{"formula": "full-Heusler Ni2ZrSn", "xc": "r2SCAN+rVV10, corrected for spin-orbit coupling", "E_form [eV per atom]": -0.52}
{"formula": "C15 ZrV2", "xc": "DFT (r2SCAN)", "E_form [eV per atom]": 0.05}
{"formula": "chalcopyrite copper thiogallate", "xc": "revTPSS", "remark": "without LO-TO splitting", "highest Γ-point phonon frequency [cm^-1]": 349, "experiment": "highest zone-centre phonon = 372 cm⁻¹ (chalcopyrite, Raman spectroscopy)"}
{"formula": "A15 trichromium silicide", "xc": "revPBE+D3", "magnetization M [μB/atom]": 0.00}